First-principles data

Within PET-MAD-S 1.6 (machine-learned potential), GeSi4C [Cm] is found to have a volume of 16.7 Å^3/atom.

Within DFT-PBEsol, PbZrO3 [Amm2] is found to have a volume of 14.5 Å^3/atom. Experimentally, PbZrO3 (Amm2) has a volume of 14.36 Å³/atom (diffraction).

Within PET-OMat-S (machine-learned potential), Zn₃SeTe₂ [C222, orthorhombic] is found to have a volume of 24.8 Å^3/atom.

Within DFT-PBEsol, Nb₄C₃Si MAX phase (-2% uniaxial strain along [0001]) is found to have a volume of 12.2 Å^3/atom.